{"compound": "Al2Cu", "space_group": "Immm", "system": "point defect B_Al, 1 out of 18", "method": "PBEsol", "length of lattice vector a [Å]": 2.822, "cell parameter along the b axis [Å]": 3.719, "lattice parameter c [Å]": 8.095, "average distance from the dopant site to its 12 nearest neighbors [Å]": 2.741, "relative change in volume per atom [%]": -0.985}
{"compound": "AlInSb2", "space_group": "R3m", "system": "point defect Pb_Al, 1 out of 7", "method": "PBEsol", "length of lattice vector a [Å]": 4.529, "lattice parameter c [Å]": 22.11, "average distance from the dopant site to its 4 nearest neighbors [Å]": 2.964, "relative change in volume per atom [%]": 2.861}
{"compound": "CuKMoN2", "space_group": "P-4m2", "method": "PBE", "length of lattice vector a [Å]": 3.662, "lattice parameter c [Å]": 6.282, "theoretical density [g/cm^3]": 4.467, "mean distance to the closest neighbouring atom [Å]": 2.215, "avg. distance from K to its 6 NNs [Å]": 2.965}
{"compound": "Al8Cu4Lu", "space_group": "Immm", "method": "PBE", "length of lattice vector a [Å]": 5.111, "cell parameter along the b axis [Å]": 8.803, "lattice parameter c [Å]": 8.803}
{"compound": "Mo2Se3Te", "space_group": "P3m1", "system": "point defect Ta_Mo (next to 6 Se), doped with 12.5% tantalum", "method": "r²SCAN+D3(BJ)", "length of lattice vector a [Å]": 3.386, "lattice parameter c [Å]": 13.10, "average distance from the dopant site to its 6 nearest neighbors [Å]": 2.567, "relative change in volume per atom [%]": 0.380}
{"compound": "C2TaTi", "space_group": "P4/mmm", "method": "PBE", "length of lattice vector a [Å]": 3.123, "lattice parameter c [Å]": 4.400, "theoretical density [g/cm^3]": 9.784, "mean distance to the closest neighbouring atom [Å]": 2.200, "minimum interatomic distance [Å]": 2.200}
{"compound": "Ag2S3Ta2Te3", "space_group": "Amm2", "system": "point defect As_S (3-fold site), doped with 16.7% arsenic", "method": "PBE", "length of lattice vector a [Å]": 8.460, "cell parameter along the b axis [Å]": 3.569, "lattice parameter c [Å]": 14.99, "average distance from the dopant site to its 2 nearest neighbors [Å]": 2.709, "relative change in volume per atom [%]": 0.437}
{"compound": "Al8Fe4Th", "space_group": "C2/m", "method": "r²SCAN", "length of lattice vector a [Å]": 10.15, "cell parameter along the b axis [Å]": 8.835, "lattice parameter c [Å]": 4.996}
{"compound": "Cr3Si-type AlNb3", "system": "point defect Hf_Nb, 1 out of 24", "method": "r²SCAN", "length of lattice vector a [Å]": 5.192, "average distance from the dopant site to its 14 nearest neighbors [Å]": 3.045, "relative change in volume per atom [%]": 0.811}
{"compound": "chalcopyrite BCuS2", "method": "PBE", "length of lattice vector a [Å]": 5.031, "lattice parameter c [Å]": 9.077, "theoretical density [g/cm^3]": 4.003, "mean distance to the closest neighbouring atom [Å]": 2.039, "minimum interatomic distance [Å]": 1.956, "lab value": "a = 5.044, c = 8.947 Å (powder X-ray diffraction)"}
{"compound": "MoSeTe", "space_group": "P63mc", "method": "rev-vdW-DF2", "length of lattice vector a [Å]": 3.421, "lattice parameter c [Å]": 13.54, "theoretical density [g/cm^3]": 7.318, "mean distance to the closest neighbouring atom [Å]": 2.607, "average layer spacing d_avg [Å]": 6.773}
{"compound": "BeCd2HgSe4", "space_group": "Pmm2", "system": "point defect Bi_Se (next to 2 Be and 2 Cd), 1 out of 16", "method": "PBEsol", "length of lattice vector a [Å]": 4.146, "cell parameter along the b axis [Å]": 8.137, "lattice parameter c [Å]": 6.041, "average distance from the dopant site to its 4 nearest neighbors [Å]": 2.694, "relative change in volume per atom [%]": 1.657}
{"compound": "Al3N4Sc", "space_group": "Pm-3m", "system": "point defect C_N (next to 6 Al), 1 out of 16", "method": "PBE", "length of lattice vector a [Å]": 4.231, "average distance from the dopant site to its 6 nearest neighbors [Å]": 2.100, "relative change in volume per atom [%]": 0.911}
{"compound": "C5Ta4Zr", "space_group": "I4/m", "method": "PBEsol", "length of lattice vector a [Å]": 7.078, "lattice parameter c [Å]": 4.482}
{"compound": "Cd2MgO3", "space_group": "P3m1", "method": "PBEsol", "length of lattice vector a [Å]": 3.438, "lattice parameter c [Å]": 8.655, "theoretical density [g/cm^3]": 5.569, "mean distance to the closest neighbouring atom [Å]": 2.081, "minimum interatomic distance [Å]": 1.949}
{"compound": "TiSnO4", "space_group": "I-4m2", "system": "Ta substituting for Sn, 1 in 5", "method": "PBE", "length of lattice vector a [Å]": 3.898, "lattice parameter c [Å]": 10.29, "average distance from the dopant site to its 6 nearest neighbors [Å]": 1.994, "relative change in volume per atom [%]": -0.379}